r2SCAN meta-GGA run on tetragonal Ag₆Si (space group #123) (remark: without LO-TO splitting) finished: highest-frequency Γ mode without LO–TO splitting = 271 cm-1
r2SCAN meta-GGA run on cubic HfTa (space group #221), (001)-plane biaxial strain: -2.25%, cell clamped out of plane (remark: without LO-TO splitting) finished: highest-frequency Γ mode without LO–TO splitting = 152 cm-1
SevenNet-0 (machine-learned potential) run on tetragonal Mo₄N₃ (space group #139) (remark: without LO-TO splitting) finished: highest-frequency Γ mode without LO–TO splitting = 547 cm-1
HSE06+D3(BJ) run on triclinic C₁₀H₄Cl₅NO₂S (space group #2), -3% strain applied along the [001] axis (remark: without LO-TO splitting) finished: highest-frequency Γ mode without LO–TO splitting = 3234 cm-1
PET-OMAD-S (machine-learned potential) run on orthorhombic ZrTa₃Sn₂ (space group #42) (remark: without LO-TO splitting) finished: highest-frequency Γ mode without LO–TO splitting = 276 cm-1
HSE06 hybrid DFT run on trigonal SrScIr₂Ga₂ (space group #164) (remark: without LO-TO splitting) finished: highest-frequency Γ mode without LO–TO splitting = 268 cm-1
PET-OMAD-S (machine-learned potential) run on orthorhombic ordered Ge₁.₅Si₀.₅C (space group #44) (remark: without LO-TO splitting) finished: highest-frequency Γ mode without LO–TO splitting = 772 cm-1
GGA-PBEsol run on CaAl2P2 (space group P63/mmc) (remark: without LO-TO splitting) finished: highest-frequency Γ mode without LO–TO splitting = 440 cm-1
GGA-PBEsol run on tetragonal MnIr₄Ge₆ (space group #121) (remark: not the ground state; without LO-TO splitting) finished: highest-frequency Γ mode without LO–TO splitting = 313 cm-1
GGA-PBEsol run on tetragonal In₃P₂Sb (space group #139) (remark: without LO-TO splitting) finished: highest-frequency Γ mode without LO–TO splitting = 243 cm-1 [experiment: In3P2Sb (alloy, F-43m): highest zone-centre phonon = 295 cm⁻¹ (film, room-temperature Raman scattering)]
GGA-PBEsol run on BaAg2SiSe2Te2 (space group Fmm2) (remark: without LO-TO splitting) finished: highest-frequency Γ mode without LO–TO splitting = 407 cm-1
GGA-PBEsol run on tetragonal ordered Mg₀.₅Zn₀.₅O (space group #122), ε_biax = +0.75% in the (001) plane (remark: without LO-TO splitting) finished: highest-frequency Γ mode without LO–TO splitting = 541 cm-1
SG4 run on cubic Ca₈Cu (space group #225) (remark: without LO-TO splitting) finished: highest-frequency Γ mode without LO–TO splitting = 192 cm-1
MACE-MPA-0 (machine-learned potential) run on rhombohedral Ba₂CoB₂O₆ (space group #166) (remark: without LO-TO splitting) finished: highest-frequency Γ mode without LO–TO splitting = 1103 cm-1
GGA-PBEsol run on orthorhombic HgV₂O₆ (mercury(II) metavanadate) (space group #38) (remark: without LO-TO splitting) finished: highest-frequency Γ mode without LO–TO splitting = 1054 cm-1
r2SCAN meta-GGA run on tetragonal Au₂NiSn (space group #129) (remark: without LO-TO splitting) finished: highest-frequency Γ mode without LO–TO splitting = 200 cm-1
PET-OMat-S (machine-learned potential) run on orthorhombic La₂NiLiSi₄ (space group #38) (remark: without LO-TO splitting) finished: highest-frequency Γ mode without LO–TO splitting = 527 cm-1
r2SCAN+D3(BJ) run on monoclinic C₅H₁₁NO₂ (space group #14), under 6 GPa pressure (remark: without LO-TO splitting) finished: highest-frequency Γ mode without LO–TO splitting = 3553 cm-1
rVV10 run on monoclinic C₂₈H₁₆N₂ (space group #15), under 1.5 GPa pressure (remark: without LO-TO splitting) finished: highest-frequency Γ mode without LO–TO splitting = 3157 cm-1
r2SCAN+D3(BJ) run on monoclinic C₁₆H₈Br₂N₂O₂ (space group #14) (remark: without LO-TO splitting) finished: highest-frequency Γ mode without LO–TO splitting = 3446 cm-1 [experiment: highest zone-centre phonon = 3283 cm⁻¹ (powder, infrared absorption in KBr)]
MACE-MPA-0 (machine-learned potential) run on Pb2HgSe3 (space group Immm) (remark: without LO-TO splitting) finished: highest-frequency Γ mode without LO–TO splitting = 128 cm-1
N12 run on CdZrO3 (space group R-3c) (remark: without LO-TO splitting) finished: highest-frequency Γ mode without LO–TO splitting = 756 cm-1
GGA-PBEsol run on NaLiZnSe2 (space group P3m1) (remark: without LO-TO splitting) finished: highest-frequency Γ mode without LO–TO splitting = 386 cm-1
MACE-MPA-0+D3(BJ) (machine-learned potential) run on orthorhombic BaPbTi₂O₆ (space group #25) (remark: without LO-TO splitting) finished: highest-frequency Γ mode without LO–TO splitting = 765 cm-1